DFT results

GGA-PBE gives O8 Ti3 Zr1 (C222) (remark: doubtful) a hole mass (harmonic mean over directions) of 2.616 m_e. LDA gives cubic potassium germanium triiodide a lowest optical phonon at the zone centre (negative if imaginary) of -36.13 cm⁻¹. GGA-PBE predicts that Hf1 O9 Sr3 Ti2 (P-3m1) has an electron effective mass of 0.58 m_e. GGA-PBE predicts that PbCdS2 (Cm) (-2.25% uniaxial strain along [001], other dimensions held) has a computed band gap of 0.97 eV. GGA-PBE gives Al2 Co1 Ir1 (P4/mmm) (keeping the IrRhAl2 lattice) a magnetic moment of 0.06 μB/atom. GGA-PBE predicts that Cd1 Se1 Te1 Zn1 (R3m) has a formation energy of -0.49 eV/atom. In the lab, GaSe (P63mc) shows a band gap of 2.3 eV (film, 3 layers, 77 K, scanning tunnelling spectroscopy). HSE06@PBE predicts that 4H-gallium monoselenide (uniaxial [11-20] strain of -0.5%) has a computed band gap of 1.74 eV. MACE-MPA-0 (machine-learned potential) predicts that O6 Sn1 Sr2 Zr1 (P4/mmm) has a volume of 14.3 Å³/atom. PBE+D3(BJ) gives Hf3 Se8 Sn1 (P-3m1) (under biaxial strain of -0.8% in the (0001) plane) a lattice constant a of 7.475 Å, a lattice constant c of 6.099 Å, a density of 7.235 g/cm³, a mean distance to the nearest neighbour of 2.675 Å, a shortest distance from Se to its first shell of neighbours of 2.668 Å and a longest distance from Se to its first shell of neighbours of 2.726 Å. LDA gives Al3 As1 Ga1 P3 (Pmm2) (remark: doubtful: it includes the strain energy of another functional's geometry) a formation energy of -0.51 eV/atom. r²SCAN+D3(BJ) gives I-aurous bromide a computed smallest direct gap of 2.139 eV. LDA predicts that NbCrN2 (P4/mmm) (+1.5% uniaxial strain along [100]) has a magnetic moment of 0.57 μB/atom. MACE-MPA-0 (machine-learned potential) gives KLaRu2O6 (Amm2) (+1.2% biaxial strain in the (001) plane) (remark: without LO-TO splitting) a highest zone-center phonon of 550 cm-1. r²SCAN gives C1 Nb1 P1 W1 (Pmma) a formation energy of -0.19 eV/atom. r²SCAN predicts that Li2TaSbO6 (R3) has a computed band gap of 3.57 eV. LDA gives Mo1 S8 W1 Zr2 (P3m1) (uniaxial [1-100] strain of -1.5%) a computed band gap of 0.00 eV. SCAN gives Ni1 Pd1 Si2 (P2_1/m) a computed band gap of 0.00 eV. In experiments on unstrained Ga1 In1 O3 (P63/mmc), the volume is 11.42 Å³/atom (diffraction). PW91 predicts that Ga1 In1 O3 (R3c) (under biaxial strain of +1.5% in the (11-20) plane) has a volume of 11.9 Å³/atom. GGA-PBE gives Mn2HgCd (Fm-3m) (-2.4% uniaxial strain along [111]) a volume of 17.6 Å³/atom. GGA-PBE gives Hf2 Si8 Ti1 W1 (C222) (+1.12% shear, axes [001] and [100]) a density of states within about 0.4 eV of the Fermi level of 0.305 states/eV per atom, an energy relative to the unstrained cell of 0.641 meV/atom and a shear stress of 1.245 GPa. In the lab, Mo3Pt (Pm-3n) shows a volume of 15.50 Å³/atom (diffraction). GGA-PBEsol gives A15 Mo3Pt (Pm-3n) a volume of 15.2 Å³/atom. vdW-DF-cx gives Bi2FeAlO6 (R3) (remark: not the ground state; doubtful: it includes the strain energy of another functional's geometry) a formation energy of -1.88 eV/atom. optB88-vdW gives Zr2FePd3 (R-3m) a computed band gap of 0.00 eV. GGA-PBEsol gives PbSnO3 (lead metastannate) (P4mm) (remark: doubtful) a hole mass (harmonic mean over directions) of 1.718 m_e. PET-OMAD-S (machine-learned potential) gives Al1 Ge1 O6 Si1 (P2) (under biaxial strain of +0.8% in the (001) plane) a volume of 16.1 Å³/atom. Experimentally, InP (F-43m) has a bulk modulus of 72.5 GPa. GGA-PBE gives wurtzite indium monophosphide (P6_3mc) a bulk modulus of 59 GPa. PBE0 predicts that O5 W1 Zr1 (P1) (remark: doubtful: it includes the strain energy of another functional's geometry) has an energy relative to the Amm2 order of -44.70 meV/atom. In experiments on NbN (hexagonal epsilon-NbN, P63/mmc), the bulk modulus is 360 GPa (powder, synchrotron XRD in diamond-anvil cell). r²SCAN predicts that δ′-NbN (P63/mmc) (started as P63/mmc) has a bulk modulus of 334 GPa. GGA-PBE gives Sr2VSnS6 (P-3m1) (at 1.5 GPa) a magnetic moment of 0.10 μB/atom. PBE+D3(BJ) predicts that Mo1 S2 Se2 W1 (P-6m2) (under biaxial strain of +0.5% in the (0001) plane) has an energy relative to the unstrained cell of 0.655 meV/atom and a mean in-plane stress, positive in tension of 1.278 GPa. AM05 predicts that N2 Nb1 V1 (P3m1) (under biaxial strain of +0.5% in the (0001) plane) has a density of states within about 0.2 eV of the Fermi level of 0.392 states/eV per atom. SCAN predicts that cubic lead(II) zirconate has an electron effective mass of 0.28 m_e.